First-principles data

crystal  space group  case  method  remark  maximum zone-center phonon frequency (no LO-TO splitting) [cm-1]  measured
trigonal MoCdInF6  No. 149  -  HSE06  without LO-TO splitting  492  -
rhombohedral YFeB2O6  No. 148  -  PBEsol  not the ground state; without LO-TO splitting  1211  -
monoclinic AgInSTe  No. 9  -  r2SCAN  without LO-TO splitting  295  -
orthorhombic Ta3Al5  No. 42  -  PBEsol  without LO-TO splitting  312  -
PdSn  P63/mmc  -  AM05  without LO-TO splitting  221  -
triclinic KLa2TaS4O2  No. 2  -  PBEsol  without LO-TO splitting  639  -
tetragonal ZrTi2ZnIn2  No. 139  -  HSE06  without LO-TO splitting  259  -
monoclinic Hg2Zn2STe3  No. 6  -  SOGGA  without LO-TO splitting  246  -
cubic Cs2VMnF6  No. 225  -  r2SCAN  without LO-TO splitting  438  -
orthorhombic HfTaNbC3  No. 44  -  PBEsol  without LO-TO splitting  649  -
Ga7N2P2As3  R3m  -0.75% biaxial strain in the (0001) plane  PET-OMat-S (machine-learned potential)  without LO-TO splitting  556  -
cubic LiPd2Sn  No. 225  -  r2SCAN  without LO-TO splitting  343  -
monoclinic magnesium metavanadate  No. 12  -  PBEsol  without LO-TO splitting  1009  highest zone-centre phonon 925 cm⁻¹ (powder, Raman)
orthorhombic InGa2AlP4  No. 25  -  r2SCAN  without LO-TO splitting  446  -
rhombohedral Ba2LaRuO6  No. 148  ε_biax = +0.75% in the (0001) plane  PBEsol  not the ground state; without LO-TO splitting  721  -
trigonal Y3LuO6  No. 156  -  MACE-MPA-0 (machine-learned potential)  without LO-TO splitting  590  -
rhombohedral NaLaTe2  No. 166  -  PET-OMat-S+D3(BJ) (machine-learned potential)  without LO-TO splitting  161  -
monoclinic Ag2Ga2SeSTe2  No. 5  -  HSE06  without LO-TO splitting  323  -
rhombohedral KNa2Au3SbP  No. 160  -  HSE06  without LO-TO splitting  333  -
trigonal ZrPd2P2  No. 164  -  HSEsol  without LO-TO splitting  341  -
hexagonal titanium arsenide  No. 187  -3% (0001) biaxial strain, out-of-plane dimension fixed  PBEsol  without LO-TO splitting  320  -
Ba2AlAsO6  Fm-3m  -  PBEsol  without LO-TO splitting  666  -
α′-gallium sesquisulfide  No. 9  -  r2SCAN  without LO-TO splitting  405  highest zone-centre phonon 411 cm⁻¹ (powder, infrared spectroscopy)
RbKAgRhH6  P3m1  -  r2SCAN  without LO-TO splitting  1835  -